First-principles data

compound	space group	system	theory	remark	result	lab value
MoBi2O6	I-42m	-	HSE	-	calculated direct band gap 3.969 eV	-
CdAg2SiTe4	I-42m	-	r2SCAN0	-	calculated direct band gap 1.918 eV	-
HfSe3	P21/m	+0.75% uniaxial strain along [010]	rVV10	-	calculated direct band gap 0.491 eV	-
ordered In0.5Ga0.5N	P3m1	-	WC	-	calculated direct band gap 0.278 eV	In0.5Ga0.5N (alloy, wurtzite, P63mc): band gap 1.75 eV (film, 295 K, optical absorption)
HgCd2Mg3S6	P3m1	-	HSE	-	calculated direct band gap 2.067 eV	-
ZnBeTe2	P-4m2	+1.6% [110] uniaxial strain	GLLB-SC	-	calculated direct band gap 2.949 eV	-
AlGa4InP6	P3m1	-	HISS	-	calculated direct band gap 2.544 eV; directionally averaged hole effective mass (harmonic mean) 0.335 m₀; Hill shear modulus 56.26 GPa; E_VRH 140.2 GPa; elastic constant C11 174.9 GPa; elastic constant C12 53.37 GPa	-
LaSr2SbO6	C2/m	-	r²SCAN	-	calculated direct band gap 4.645 eV	-
ordered Ga0.4Al0.6P0.2As0.8	R3m	-	GGA-PBEsol	-	calculated direct band gap 1.148 eV	-
AgCu2PS4	Pmn21	-	HSE	-	calculated direct band gap 2.593 eV	-
ordered AgGaS1.5Te0.5	C2	+0.75% (010) biaxial strain	HSE	-	calculated direct band gap 1.890 eV; E_strain 0.517 meV/atom; average in-plane stress (tensile positive) 0.457 GPa	-
ordered CdAl0.75Ga0.25AsO	P1	-	r²SCAN	-	calculated direct band gap 0.739 eV	-
ordered GaSe0.5S0.5	R3m	-	DD-RSH-CAM	-	calculated direct band gap 2.509 eV	-
Hg3MgSe2Te2	R3m	-	HSE12	-	calculated direct band gap 0.334 eV; directionally averaged hole effective mass (harmonic mean) 0.103 m₀	-
LiHgBiF6	P3	-	HSE	-	calculated direct band gap 5.497 eV	-
In4BAs2PSb2	Cm	-	r²SCAN	doubtful: the gap is so narrow that the bands may be crossed or inverted	calculated direct band gap 0.054 eV	-
MgSiAsP	I2_12_12_1	-	HSE	-	calculated direct band gap 1.913 eV	-
PdNaCsH2	I4mm	+0.75% (001) biaxial strain	r²SCAN	-	calculated direct band gap 1.183 eV	-
SrCaSn2O6	Imm2	-	HISS	-	calculated direct band gap 4.771 eV	-
2H-WTe2	P6_3/mmc	+1% [0001] uniaxial strain	HSE	-	calculated direct band gap 1.356 eV	-
Al2AgNaS4	I-4	+1% (001) biaxial strain	HSE	-	calculated direct band gap 3.783 eV; E_strain 0.640 meV/atom; average in-plane stress (tensile positive) 0.462 GPa	-
Cd2Hg2ZnSe5	Cm	-	HSE	-	calculated direct band gap 0.835 eV	-
orthorhombic MgSiN2	Pna21	+1.6% biaxial strain in the (001) plane, other dimensions held	r²SCAN	-	calculated direct band gap 4.884 eV	MgSiN2 (Pna21): smallest direct gap 6.35 eV (film, optical transmittance)
Pb2TiO6	P-31m	-	r2SCANh	-	calculated direct band gap 2.214 eV	-
TiSiO4	Cmmm	+3% shear strain between [010] and [001]	DD-RSH-CAM	-	calculated direct band gap 3.688 eV	-
CO2	Pa-3	under an applied pressure of 6 GPa	rVV10	-	calculated direct band gap 6.936 eV	-
baddeleyite (ZrO2)	-	under an applied pressure of 15 GPa	TM	-	calculated direct band gap 4.237 eV	ZrO2 (monoclinic, P21/c) at ambient pressure: smallest direct gap 5.3 eV (electron energy loss spectroscopy)
alpha-SnS	Pnma	-1% [001] uniaxial strain	HISS	-	calculated direct band gap 1.941 eV	unstrained SnS (alpha-SnS, orthorhombic Pnma): smallest direct gap 1.3 eV (single crystal, 300 K, spectroscopic ellipsometry)
BiTeF	P3m1	-	DD-r2SCANH+SOC	-	calculated direct band gap 0.854 eV	-
Mg2BaAs2	I4/mmm	-	OFR2	-	calculated direct band gap 1.155 eV	-
LuLaO3	P6_3/mmc	constrained to the LaScO3 lattice	HISS+SOC	-	calculated direct band gap 5.675 eV	unstrained LuLaO3 (perovskite, Pnma): optical gap 5.6 eV
CdSiP2 chalcopyrite	-	(100) plane strained biaxially by +2%, remaining dimensions unchanged	HSE	-	calculated direct band gap 2.137 eV	unstrained CdSiP2 (chalcopyrite, I-42d): smallest direct gap 2.75 eV (300 K, electroreflectance)